1. ordered CdS0.5Se0.5 in #115, -3.6% (001) biaxial strain: DFT-PBE lattice parameter a 4.123 Å, c lattice constant 6.344 Å, ρ 5.171 g/cc, average nearest-neighbor distance 2.580 Å, shortest Cd–X distance (X in the first shell) 2.558 Å, distance from cadmium to the furthest atom in its first coordination sphere 2.645 Å
2. Co3Pd3In2Sn2 in #25, in the unit cell of Co3Pd3In2Bi2: PBE+rVV10L net magnetic moment μ 0.30 μ_B/atom
3. MoTe2, sheet, +1.2% uniaxial strain along a shortest lattice vector: DFT-PBE E_vac − E_CBM 3.84 eV
4. η2-AlCu, under uniaxial strain of +1.5% in the [001] direction: DFT-r2SCAN V/N 13.8 Å3/atom; vs measured: unstrained AlCu (C2/m): volume = 14.03 Å³/atom (diffraction)